Q: What does RPBE give for PbZnTe2 (R-3m) (on the lattice of SnZnTe2)?
A: The average DOS within approximately ±0.2 eV of the Fermi level is 0.174 states/eV per atom and the average Fermi velocity is 5.858 10⁵ m/s.

Task: estimate the PBEsol+U result for cubic ordered Mg0.5Zn0.5Rh2O4 (F-43m).
Answer: effective mass of electrons 0.56 m₀

Task: estimate the HSE06+D3(BJ) result for rhombohedral LiBiO3 (R-3c) (at 8 GPa).
Answer: computed band gap 2.05 eV
Experiment gives LiBiO3 (Pccn) at ambient pressure an optical gap of 1.7 eV (diffuse reflectance).

Task: estimate the PBE result for hexagonal KW3O9 (P6mm) (+0.8% uniaxial strain along [0001]).
Answer: cell volume per atom 14.4 Å³ per atom

Q: What does PET-OMAD-S+D3(BJ) (machine-learned potential) give for Ga3InAlN5 (Cm)?
A: The cell volume per atom is 10.2 Å³ per atom.

Task: estimate the MACE-MPA-0 (machine-learned potential) result for orthorhombic ordered Hf0.5Zr0.5Sn0.5Si0.5O4 (Pmmm).
Answer: bulk modulus K 208 GPa

Task: estimate the PBE result for AuIn (P4/mmm) (+3% uniaxial strain along [001]).
Answer: computed band gap 0.00 eV
Measurements on unstrained AuIn (phase not stated) find a band gap of 0 eV (a metal, no gap).

Task: estimate the PBE result for monoclinic NiTi2S2Se2 (Cm).
Answer: average DOS within approximately ±0.2 eV of the Fermi level 0.384 states/eV per atom

Task: estimate the LAK result for TlNbS3 (Pnma).
Answer: direction-averaged hole mass m_h (harmonic mean) 1.225 m₀

Q: What does revTPSS give for Pb2HfTiO6 (P4/mmm)?
A: The direction-averaged hole mass m_h (harmonic mean) is 0.403 m₀.

Task: estimate the PBEsol result for orthorhombic Mn2Fe5Ni (Amm2).
Answer: heat of formation 0.11 eV per atom

Q: What does PBEsol give for CsCNS (Pnma) (+1% biaxial strain in the (001) plane, other dimensions held)?
A: The effective mass of electrons is 0.89 m₀.

Task: estimate the PET-MAD-S 1.6 (machine-learned potential) result for tetragonal CuSe (P4/nmm) (remark: doubtful: it includes the strain energy of another functional's geometry).
Answer: relative energy vs. the P63/mmc polymorph 51.00 meV per atom

Task: estimate the PBEsol result for tetragonal Ag3Pd3Sb2 (I-4m2).
Answer: cell volume per atom 17.1 Å³ per atom

Q: What does revTPSS give for Ti2TaVSi4 (Pmmm)?
A: The average DOS within approximately ±0.2 eV of the Fermi level is 0.532 states/eV per atom.

Task: estimate the optB88-vdW result for rhombohedral SrPbSbI (R3m).
Answer: cell volume per atom 39.7 Å³ per atom

Task: estimate the PBE result for orthorhombic CsGeI2Br (Pmmm) (+1% biaxial strain in the (001) plane).
Answer: lowest q = 0 optical phonon frequency ν_opt (minus sign if imaginary) -123.0 1/cm

Q: What does PET-OMat-S (machine-learned potential) give for rhombohedral RuNi (R-3m)?
A: The relative energy vs. the P3m1 polymorph is 23.15 meV per atom.

Q: What does r²SCAN give for rhombohedral ordered RbO3I0.5Br0.5 (R3m) (+1.5% biaxial strain in the (10-10) plane, other dimensions held)?
A: The computed band gap is 3.90 eV.

Q: What does PBE give for SnFeGe (Ima2) (no spin)?
A: The energy relative to the ferromagnetically initialized state is 205.1 meV per Fe atom.

Task: estimate the PET-OMAD-S (machine-learned potential) result for rhombohedral WTi4C5 (R-3m) (+1% biaxial strain in the (10-10) plane).
Answer: cell volume per atom 10.1 Å³ per atom

Q: What does PBE give for cubic MgCNi3 (Pm-3m) (at 9 GPa)?
A: The average DOS within approximately ±0.2 eV of the Fermi level is 0.856 states/eV per atom, the direction-averaged ω_p is 3.401 eV and the product of resistivity and electron mean free path, averaged over directions is 11.00 10⁻¹⁶ Ω m².
In the lab, MgCNi3 (Pm-3m) at ambient pressure shows a plasma energy of 2.11 eV (polycrystal, 300 K, Drude-Lorentz fit to infrared conductivity).

Task: estimate the RPBE result for monoclinic ordered Y3Sc0.5Al0.5N4 (C2/m) (remark: doubtful: the gap is so narrow that the bands may be inverted).
Answer: effective mass of electrons 0.20 m₀

Task: estimate the rSCAN result for Li2TaNbO6 (R-3) (-1.2% uniaxial strain along [0001]).
Answer: computed minimum vertical band gap 3.427 eV